compound, symmetry, case, theory, enthalpy of formation [eV atom⁻¹], expt.
C2 Co1 Ta4, "Cmcm, #63", -, r²SCAN, -0.55, -
B2 Fe1 Ru2 Sc1, "P6̄m2, #187", -, r²SCAN, 0.05, -
Fe6 Li1 Mg7 Te14, "P3̄, #147", -, r²SCAN, -0.49, -
Al8 Cu23 Mg1, "Fm3̄m, #225", -, r²SCAN, -0.18, -
Ba1 Cl4 Cu1, "Cmc2₁, #36", -, r²SCAN+rVV10, -1.88, -
N2 O6 Sn1, "P2₁/c, #14", -, r²SCAN+rVV10, -0.70, -
S4 Sm3 Y1, "Pm3̄m, #221", -, r²SCAN, -2.29, -
orthorhombic lead(II) chromate, -, -, r²SCAN+rVV10, -1.78, "PbCrO4 (P21/c): formation enthalpy -217.7 kcal/mol, or -1.573 eV/atom (298 K)"
Mn3GeN, Cmcm, -, r²SCAN, -0.40, -
O1 Ru1 Ti2, "Cmcm, #63", -, r²SCAN, -1.48, -
Ga3 Rh1, "Cmcm, #63", -, r²SCAN, -0.45, "Ga3 Rh1 (P42/mnm): formation enthalpy -179.6 kJ/mol (powder, high-temperature direct synthesis calorimetry)"
Au3 Hg1 Nb2 V10, "Pmmm, #47", -, PBEsol, 0.01, -
Fe1 Ir1 Ti2, "P4/mmm, #123", -, r²SCAN, -0.64, -
Ag2 Hf1 O5 Rh1, "P6₃mc, #186", -, r²SCAN, -1.38, -
S4 Si1 Te1, "P1, #1", -, r²SCAN+rVV10, -0.35, -
As3 La1 Li6, "P2/c, #13", -, r²SCAN, -0.99, -
Ge2 V1 Zr1, "Pbam, #55", nonmagnetic calculation, r²SCAN, -0.62, -
MgSi3, P21/m, no spin, r²SCAN, 0.01, -
Ba1 O1 Zn1, "P3m1, #156", -, r²SCAN, -1.75, -
K1 La5 Li1 Mo1 O18 Tc4, "P2₁, #4", -, HSE06, -2.53, -
RbLiFe2O4, P21/c, -, r²SCAN+U, -1.82, -
Co4 Fe3, "I4/mmm, #139", -, r²SCAN, -0.19, -
Cu2 O4 Sc1, "C2/c, #15", -, r²SCAN+U, -1.84, -
Mn2 Na4 O10 Rh1 Sc3, "P3m1, #156", -, r²SCAN, -2.51, -
Cu1 Mo1 Si2, "C2/c, #15", -, r²SCAN, -0.30, -
SrMgHf2O6, P21/m, no spin, r²SCAN+U, -3.59, -
Mn4 Ta1 Ti1, "F4̄3m, #216", -, r²SCAN, -0.07, -
Bi2 Co1 Cu1 O6, "P1, #1", -, HSE06+D3, -0.99, -
W4Al, R-3m, -, r²SCAN, -0.01, -
FeSnAs, P4/nmm, -, r²SCAN+rVV10, -0.05, -
Ba3 Ir1 O6, "C2/m, #12", -, r²SCAN, -2.23, -
Cd3SeS2, Cmc21, -, r²SCAN+rVV10, -0.76, -